{"compound": "orthorhombic copper zinc germanium selenide (Cu2ZnGeSe4)", "space_group": "Ama2", "method": "PET-MAD-S 1.6 (machine-learned potential)", "shear sound speed (polycrystalline) [km s⁻¹]": 2.220, "θD from elastic constants [K]": 264.4, "expt.": "Cu2ZnGeSe4 (I-42m): Debye temperature 260 K (polycrystal, from elastic constants, from ultrasonic pulse-echo speeds of sound)"}
{"compound": "La2Co2PbGe3Si2", "space_group": "Cm", "method": "MACE-MPA-0 (machine-learned potential)", "shear sound speed (polycrystalline) [km s⁻¹]": 2.367, "θD from elastic constants [K]": 292.3}
{"compound": "monoclinic Fe2GeMnSi", "space_group": "Pm", "method": "PET-OMat-S (machine-learned potential)", "shear sound speed (polycrystalline) [km s⁻¹]": 3.247, "θD from elastic constants [K]": 460.7}
{"compound": "monoclinic CaO7SrV2", "space_group": "C2", "method": "GGA-PBEsol", "shear sound speed (polycrystalline) [km s⁻¹]": 2.805, "θD from elastic constants [K]": 377.2}
{"compound": "tetragonal Al3As2P", "space_group": "I-4m2", "method": "DFT-LDA", "shear sound speed (polycrystalline) [km s⁻¹]": 3.654, "θD from elastic constants [K]": 434.8}
{"compound": "Ba2PtNiSb2", "space_group": "P-6m2", "method": "GGA-PBEsol", "shear sound speed (polycrystalline) [km s⁻¹]": 1.790, "θD from elastic constants [K]": 196.4}
{"compound": "monoclinic Ba2PbSrTe4", "space_group": "P2/m", "method": "r²SCAN", "shear sound speed (polycrystalline) [km s⁻¹]": 1.875, "θD from elastic constants [K]": 181.3}
{"compound": "tetragonal Fe4RhTi5", "space_group": "P4/mmm", "method": "GGA-PBEsol", "shear sound speed (polycrystalline) [km s⁻¹]": 3.342, "θD from elastic constants [K]": 476.5}